Computed values

r2SCAN predicts that Si3P2 (#12) has a cell volume per atom of 21.2 Å³/atom.
HSE06 gives AsO2 (Pnma) a cell volume per atom of 14.7 Å³/atom. Measurements on AsO2 (Pnma) find a volume of 13.63 Å³/atom (diffraction).
r2SCAN predicts that MoGeSi (#107) has a cell volume per atom of 14.2 Å³/atom.
PBEsol predicts that Li9B3Sb2 (Immm) has a cell volume per atom of 15.2 Å³/atom.
r2SCAN gives AlLiS4 (#14) a cell volume per atom of 17.6 Å³/atom.
r2SCAN+rVV10 predicts that NaBeBO3 (P63/m) has a cell volume per atom of 9.9 Å³/atom.
HSE06+D3 gives Li2CN2 (#139) a cell volume per atom of 11.2 Å³/atom. Experimentally, Li2CN2 (I4/mmm) has a volume of 11.78 Å³/atom (diffraction).
r2SCAN gives LuRbF4 (#51) a cell volume per atom of 17.8 Å³/atom.
vdW-DF3-opt2 predicts that SnInTe (#166) has a cell volume per atom of 36.3 Å³/atom.
PBE predicts that CdSb2O6 (#162) has a cell volume per atom of 13.4 Å³/atom.
r2SCAN+rVV10 predicts that AlGaRu (#107) has a cell volume per atom of 13.7 Å³/atom.
r2SCAN predicts that ordered K0.5Na0.5BO2 (#146) has a cell volume per atom of 12.6 Å³/atom.
r2SCAN predicts that OsMgGdH6 (#216) has a cell volume per atom of 9.5 Å³/atom.
r2SCAN predicts that Sr2NaIO6 (#14) has a cell volume per atom of 13.6 Å³/atom.
HSE06 predicts that In2Zr(BO3)2 (R-3) has a cell volume per atom of 16.0 Å³/atom.
r2SCAN+rVV10 predicts that SnHgTl2Se4 (#121) has a cell volume per atom of 28.0 Å³/atom.
r2SCAN predicts that Ga3Na2N3 (#156) has a cell volume per atom of 15.5 Å³/atom.
r2SCAN gives RhP3 (#167) a cell volume per atom of 14.9 Å³/atom.
r2SCAN+rVV10 predicts that GeH2·NH3·H2O (P21) has a cell volume per atom of 9.6 Å³/atom.
r2SCAN predicts that B2 GaCo (#221) has a cell volume per atom of 11.7 Å³/atom. Experiment gives GaCo (Pm-3m) a volume of 11.98 Å³/atom (diffraction).
r2SCAN+rVV10 predicts that SrSbH (#129) has a cell volume per atom of 25.4 Å³/atom.
r2SCAN gives ScMgZr2 (P4/mmm) a cell volume per atom of 23.0 Å³/atom.
PBEsol gives BaPd3Pt2 (P6/mmm) a cell volume per atom of 18.9 Å³/atom.
r2SCAN gives BaTeS2 (P-421m) a cell volume per atom of 27.6 Å³/atom.